Computed values

With r2SCAN+rVV10, we obtain for Ni$_2$Se$_3$ in Pmmn a volume of 20.7 Å³ per atom.

Calculations on CoPb in P4/nmm with r²SCAN yield a volume of 21.0 Å³ per atom.

Calculations on AuAlWO6 in C2 (no spin) with r²SCAN yield a volume of 11.5 Å³ per atom.

Calculations on Cr$_2$AuSbO$_4$ in P3 with r2SCAN+U+rVV10 yield a volume of 13.4 Å³ per atom.

With r2SCAN+rVV10, we obtain for In$_3$P$_2$ in R-3m a volume of 25.2 Å³ per atom.

Calculations on VYS$_3$ in C2/m with r2SCAN+rVV10 yield a volume of 21.1 Å³ per atom.

With r2SCAN+U, we obtain for RuCo$_2$BaO$_5$ in P6$_3$mc a volume of 13.0 Å³ per atom.

Calculations on MnP-type MoAs in Pnma with r2SCAN+rVV10 yield a volume of 16.1 Å³ per atom.

With r²SCAN, we obtain for In2Ta2O5 in Immm a volume of 18.1 Å³ per atom.

Calculations on Bi$_3$Cs$_5$Br$_{10}$F$_4$ in Fm-3m with HSEsol yield a volume of 36.4 Å³ per atom.

With r²SCAN, we obtain for Fe9Co3Pt4 in Pm-3m a volume of 13.0 Å³ per atom.

With r2SCAN+U, we obtain for Fe11O16 in Cc a volume of 10.9 Å³ per atom.

With r2SCAN+rVV10, we obtain for TaY$_2$Te$_5$ in P-1 a volume of 32.7 Å³ per atom.

With r²SCAN, we obtain for Cr$_3$Cs$_2$Se$_4$ in Cm a volume of 30.5 Å³ per atom.

With r2SCAN+rVV10, we obtain for Mn$_3$MoAs$_3$ in Cm a volume of 16.6 Å³ per atom.

Calculations on GeMoO4 in P2/c with r²SCAN yield a volume of 10.9 Å³ per atom.

With r²SCAN, we obtain for TaRuAgO$_5$ in Pca2$_1$ a volume of 12.2 Å³ per atom.

Calculations on Cu$_5$Ti$_3$Ca$_3$ in Pmmn (ISPIN = 1) with r²SCAN yield a volume of 19.6 Å³ per atom.

With r²SCAN, we obtain for NbO$_5$P in Cc a volume of 12.9 Å³ per atom. Experiment gives NbO5P (P4/n) a volume of 11.97 Å³/atom (298 K, diffraction).

Calculations on Co$_3$S$_4$ in C2/m with r2SCAN+rVV10 yield a volume of 14.3 Å³ per atom. In the lab, Co3S4 (Fd-3m) shows a volume of 14.84 Å³/atom (diffraction).

With r²SCAN, we obtain for Ga$_3$MoZr in P6$_3$/mmc a volume of 17.9 Å³ per atom.

Calculations on Hg$_3$Pd$_4$Te$_2$ in P-4m2 with r2SCAN+rVV10 yield a volume of 22.5 Å³ per atom.

Calculations on GaFe$_3$Ti$_3$Si$_2$ in P-62m with r²SCAN yield a volume of 13.6 Å³ per atom.

With r2SCAN+rVV10, we obtain for Ru$_2$Nb$_2$MgSe$_8$ in C2/m (ISPIN = 1) a volume of 21.6 Å³ per atom.